Bi2RuFeO6 (R3, No. 146)
functional: DFT (PBE)
net spin moment: 0.4 Bohr magnetons per atom

Ba2PVO6 (P4/mmm, No. 123)
functional: hybrid DFT (HSE06)
net spin moment: 0.2 Bohr magnetons per atom

SrLaFe4O7 (C2, No. 5)
functional: DFT (r2SCAN)
net spin moment: 0.0 Bohr magnetons per atom

NaLaCo6O8 (Pm-3, No. 200)
functional: DFT (r2SCAN)
net spin moment: 0.0 Bohr magnetons per atom

CuAu-type NiPt, ferromagnetic
functional: RPBE
net spin moment: 0.6 Bohr magnetons per atom
experimental value: Ni0.5Pt0.5 (alloy, Fm-3m): saturation moment per atom 0.22 μB (average moment per atom)

MgVPI (P4/mmm, No. 123)
functional: DFT (r2SCAN)
net spin moment: 0.0 Bohr magnetons per atom

cubic perovskite SRO
functional: WC
net spin moment: 0.3 Bohr magnetons per atom
experimental value: SrRuO3 (orthorhombic perovskite, Pnma): saturation moment per atom 0.32 μB (single crystal, magnetization)

Cd2Mn3O8 (C2/m, No. 12), (010) biaxial strain, ε = +1.5%
functional: DFT-LDA
net spin moment: 0.7 Bohr magnetons per atom

RhCo4Ni (P3m1, No. 156), +2.25% [1-100] uniaxial strain
functional: DFT (PBEsol)
net spin moment: 1.3 Bohr magnetons per atom

Bi2FeAlO6 (R3, No. 146), +6.75% shear deformation between [1-100] and [0001]
functional: hybrid DFT (HSE06)
net spin moment: 0.5 Bohr magnetons per atom

Ni2CoPd (P4/mmm, No. 123)
functional: DFT (r2SCAN)
net spin moment: 0.9 Bohr magnetons per atom

HfMn3Fe3SiGe5 (P2, No. 3), (100) biaxial strain, ε = -0.8%
functional: DFT (PBEsol)
net spin moment: 0.7 Bohr magnetons per atom

CoRu2NiSi4 (Pm, No. 6)
functional: DFT (PBE)
net spin moment: 0.0 Bohr magnetons per atom

WHf2VO8 (Pm, No. 6), in the WTi2VO8 lattice
functional: LDA+U
net spin moment: 0.2 Bohr magnetons per atom

WVO4 (P21/c, No. 14), ferromagnetic
functional: PBE+U
net spin moment: 0.4 Bohr magnetons per atom

Ba2RuTaO6 (Fm-3m, No. 225)
functional: DFT (PBEsol)
net spin moment: 0.1 Bohr magnetons per atom

rodolicoite (ferric phosphate)
functional: DFT (r2SCAN)
remark: not the ground state
net spin moment: 0.8 Bohr magnetons per atom

Mn2ZrTiO6 (R3, No. 146)
functional: RPBE
remark: not the ground state
net spin moment: 1.0 Bohr magnetons per atom

Cr2SeTe (P-3m1)
functional: DFT (PBE)
net spin moment: 1.9 Bohr magnetons per atom

MnFe2Pt (Pmm2), +2% biaxial strain in the (100) plane
functional: DFT (r2SCAN)
net spin moment: 2.5 Bohr magnetons per atom

Sr2MnCoO6 (Fm-3m)
functional: DFT (PBE)
net spin moment: 0.6 Bohr magnetons per atom

VNF (Cmmm, No. 65)
functional: DFT (PBEsol)
remark: not the ground state
net spin moment: 0.3 Bohr magnetons per atom

Ba2Eu3Si7 (P-62m, No. 189)
functional: PBE+U
net spin moment: 0.0 Bohr magnetons per atom

CsCl-type iron monoaluminide, +2% [001] uniaxial strain
functional: RPBE
net spin moment: 0.4 Bohr magnetons per atom